Simulation summary

## CdLiRbS$_2$ [I$\bar{4}$m2]
PET-MAD-S 1.6+D3(BJ) (machine-learned potential) results
c$_{44}$: 9.91 GPa
ν (Hill average): 0.268
isotropic aggregate V$_P$: 3.623 km/s
polycrystalline shear wave velocity: 2.038 km/s
θ$_D$ from elastic constants: 235.1 K

## zincblende BP [F$\bar{4}$3m], biaxial ε$_∥$ = -1%, (110) plane
GFN1-xTB (tight binding) results
mean atomic volume: 12 Å³ per atom
lab value: unstrained BP (F-43m): volume = 11.77 Å³/atom (diffraction)